crystal; space group; system; experiment; theory; remark; result
CsCl-type iron monosilicide; -; +1% (110) biaxial strain; -; DFT-LDA; doubtful: the average over energy may be far from the value at the Fermi level itself, and can even change the other way; electronic DOS in a window of about ±0.2 eV centered on the Fermi energy 0.368 states/eV per atom
AuAg2Zn; I-4m2; on the lattice of AuCu2Zn; -; TM; -; theoretical band gap Eg 0.00 eV
BeZn₂S₂Se; I4̄m2; -; -; PET-OMAD-S+D3(BJ) (machine-learned potential); -; cell volume per atom 17.9 Å3/atom
MgGaP; P4/nmm; -; -; DFT-LDA; without LO-TO splitting; ω_max(Γ) 357 cm⁻¹
AgCl; P63/mmc; -; AgCl (Fm-3m): highest zone-centre phonon 105 cm⁻¹ (290 K, far-infrared reflection); WC; without LO-TO splitting; ω_max(Γ) 234 cm⁻¹
tungsten diarsenide; C2/m; +0.5% (001) biaxial strain; -; MS-B86bl; -; "electronic DOS in a window of about ±0.2 eV centered on the Fermi energy 0.376 states/eV per atom; total energy per atom referenced to zero strain 0.764 meV/atom; average in-plane normal stress (+ tensile, − compressive) 1.491 GPa"
BiCuO₂; P6₃/mmc; -; -; PET-OMat-S+D3(BJ) (machine-learned potential); -; cell volume per atom 17.2 Å3/atom
MoPt2-type VPt₂; Immm; +2% (001) biaxial strain; unstrained VPt2 (Immm): volume 14.39 Å³/atom (diffraction); r²SCAN; -; cell volume per atom 14.7 Å3/atom
ScZrTe; P4/nmm; -; -; AM05; doubtful: it includes the strain energy of another functional's geometry; E_f -0.80 eV per atom
BaSeS; Cmcm; -; -; HSEsol; -; theoretical band gap Eg 1.80 eV
SrLiAs; P6₃/mmc; -; -; HISS; -; B0 44 GPa
manganese(II) hexafluorotitanate; R3̄; -; -; MVS; -; maximum local spin moment 4.612 μB
BiSF; Pnma; -; -; HSE06+D3(BJ); -; E_f -1.39 eV per atom
YRu₂Sb₂; I4/mmm; -; -; HSEsol; -; theoretical band gap Eg 0.00 eV
AgMnO₂; C2/m; +1% (100) biaxial strain; -; r²SCAN; not the ground state; "unit cell dimension a 5.546 angstrom; lattice parameter b 2.925 angstrom; unit-cell parameter c 6.407 angstrom; density 6.404 g cm⁻³; average nearest-neighbour interatomic distance 1.978 angstrom; minimum first-shell coordination distance d_min of O 1.939 angstrom"
ordered ZnSe₀.₅Te₀.₅; P3m1; -; -; Stillinger-Weber (force field); -; lowest optical phonon frequency at Γ (imaginary shown as negative) 44.21 cm⁻¹
ordered MgS₀.₈Te₀.₂; I4̄m2; +2% (001) biaxial strain; -; SG4; -; cell volume per atom 24.4 Å3/atom
Cd₃Sc₃Sb₃SeS₂; Cm; -; -; DFT-LDA; -; E_f -0.59 eV per atom
MoGe; P2₁3; -; -; DFT-LDA; -; E_f -0.19 eV per atom
chalcopyrite MgSnAs₂; I4̄2d; -; -; DFT-LDA; -; theoretical direct band gap 0.356 eV
ordered Sn₀.₂₅Ge₀.₆₂₅Si₀.₁₂₅; P3m1; [0001] axis strained uniaxially by +1.5%; -; GFN1-xTB (tight binding); -; lowest optical phonon frequency at Γ (imaginary shown as negative) 31.79 cm⁻¹
Hg3BeSeTe3; Pmm2; -; -; GGA-PBEsol; -; lowest optical phonon frequency at Γ (imaginary shown as negative) 20.54 cm⁻¹
LaNaOSe; P4/nmm; -; -; r2SCAN+D3(BJ)-ATM; without LO-TO splitting; ω_max(Γ) 462 cm⁻¹
CrCu₃Se₄; P4̄3m; -; -; HSE; -; E_f -0.32 eV per atom
HfZr4Zn; P4/mmm; -; -; r²SCAN; -; product of resistivity and electron mean free path along the c direction 19.62 10⁻¹⁶ Ω m²
ordered Ba₀.₅Sr₀.₅SeO₃; R3̄; -; -; DFT-LDA; -; theoretical direct band gap 4.333 eV
CoIrF₆; R3̄; under an applied pressure of 3 GPa; -; vdW-DF-cx; -; cell volume per atom 11.1 Å3/atom
Zr6InAl; Pm-3; -; -; SevenNet-l3i5 (machine-learned potential); -; E_f -0.24 eV per atom
ScInW₂O₈; P3̄m1; -; -; GW (G0W0@r2SCAN); -; theoretical band gap Eg 6.70 eV
Rb₂Pt; Fm3̄m; -; -; GGA-PBEsol; doubtful: two programs disagree under PBEsol; cell volume per atom 38.8 Å3/atom
Na₃LuF₆; R3; -; -; GGA-PBEsol; -; "lowest optical phonon frequency at Γ (imaginary shown as negative) 124.9 cm⁻¹; mean high-frequency relative permittivity 1.991; long-wavelength refractive index n∞ averaged over polarisation directions 1.411; birefringence Δn (ne − no) -0.006"
MgCuP; P6̄2m; -; -; r²SCAN; -; cell volume per atom 14.6 Å3/atom